Simulation summary

| Crystal | Symmetry | System | Functional | Remark | Result | experiment |
|---|---|---|---|---|---|---|
| β-Al9Mn3Si | - | vanadium replacing manganese, substitution level 1/6 | MS0 | doubtful: the moment doesn't fit the electron count, so bands are partly filled on this k-mesh | total magnetization of the cell 8.271 μ_B; largest atomic spin magnetic moment 1.880 μ_B | - |
| F12PbPd2Sn | R-3m, No. 166 | - | PBEsol | doubtful: the cell and its end members may not have kept one structure | ΔH_mix relative to PdPbF6 (R-3m) and PdSnF6 (R-3m) -0.121 meV atom⁻¹ | - |
| IrSe4Sn | C2/m, No. 12 | sulfur replacing selenium (next to 1 Ir and 2 Sn), substitution level 1/24 | r²SCAN+D3(BJ)-ATM | - | average DOS within approximately ±0.4 eV of the Fermi level 0.583 states/eV per atom | - |
| delafossite CuO2Sc (11-20) | R-3m, No. 166 | slab thickness = 8.0 Å | HSE06 | - | VBM depth below vacuum 4.9 eV | - |
| Po | R-3m | (11-20) surface, 11.9 Å film | PBEsol | - | γ_surf 0.4 J/m2 | - |
| pyrite-type O2Zn | - | arsenic replacing oxygen, substitution level 1/32 | r2SCAN | - | unit-cell edge length a 4.929 Å; d_avg (doped site to nearest atom) 1.801 Å; volume change per atom 3.505 % | - |
| CdHg2Se3 | Cmc21 | - | PBEsol | doubtful: two programs disagree under PBEsol | volume per atom 29 Å³/atom | - |
| CuIr2Nb (100) | I4/mmm, No. 139 | slab thickness = 3.9 Å | HSE06 | doubtful: it includes the strain energy of another functional's geometry | γ_surf 2.9 J/m2 | - |
| beta-RuP4 | P-1 | - | HSE06 | - | calculated electronic band gap 2.0 eV | band gap 0.64 eV (h, triclinic, powder, 400 to 550 K, thermal gap, twice the resistivity activation energy, resistivity vs temperature) |
| In7GaP5As3 | P3m1 | neutral In vacancy (site 1 of 7), 48-atom cell, from the pure elements | AM05 | doubtful: it includes the strain energy of another functional's geometry | E_f 3.8 eV | - |
| MoSSe3W | P-6m2, No. 187 | neutral selenium-on-tungsten antisite defect (next to 6 S), vs. pure elements, 36 atoms/cell | SevenNet-0+D3(BJ) (machine-learned potential) | doubtful | E_f 3.8 eV | - |
| ordered OsSi0.25Ge0.75 | R3, No. 146 | - | GW (G₀W₀@PBEsol) | - | median energy of optical excitations 3.376 eV | - |
| CaLaAuSn | F-43m | Sb substituting for Sn, 1 in 8 | r2SCAN | doubtful: the moment doesn't fit the electron count, so bands are partly filled on this k-mesh | calculated occupied-unoccupied gap 0.000 eV | - |
| BiCuSr (11-20) | P-6m2, No. 187 | slab thickness = 13.6 Å | PBEsol | - | average DOS within approximately ±0.2 eV of the Fermi level 0.253 states/eV per atom | - |
| Cd2MgO5Zn2 | I-4m2, No. 119 | aluminum replacing zinc, substitution level 1/10 | r2SCAN | - | energy of substitution -3.7 eV | - |
| L12 Co3Ta | Pm-3m, No. 221 | - | LDA | - | average DOS within approximately ±0.4 eV of the Fermi level 1.128 states/eV per atom | - |
| Al7Pd2Y3 | R-3m, No. 166 | silicon replacing aluminum (6-fold site), 14.3% Si-doped | optB88-vdW | doubtful: the average over energy may be far from the value at the Fermi level itself, and can even change the other way | average DOS within approximately ±0.4 eV of the Fermi level 0.438 states/eV per atom | - |
| AsInS4 | I-4, No. 82 | ruthenium replacing arsenic, substitution level 1/5 | WC | doubtful | calculated widest band gap in the vicinity of the Fermi level 0.477 eV | - |
| PtTa8 (100) | I4/mmm, No. 139 | slab thickness = 4.8 Å | PBEsol | - | workfunction 3.8 eV | - |
| Sb2SeTe2 | C2/m, No. 12 | - | HSE06+D3 | - | calculated minimum direct band gap 0.417 eV | Sb2SeTe2 (R-3m): band gap 0.34 eV (296 K, optical transmission) |
| Hf2InN4Zr3 | C2/m, No. 12 | - | PBEsol | - | ΔEf -1.0 eV per atom | - |
| CoCu4S7Si2 | C2, No. 5 | - | r²SCAN+rVV10 | not the ground state; doubtful: it includes the strain energy of another functional's geometry | ΔEf -0.6 eV per atom | - |
| As2CoO6 (11-20) | P-31m, No. 162 | slab thickness = 4.8 Å | r2SCAN | not the ground state | VBM depth below vacuum 7.0 eV | - |
| BiPt2Te3 | P-3m1, No. 164 | - | r2SCAN | - | average DOS within approximately ±0.4 eV of the Fermi level 0.396 states/eV per atom | - |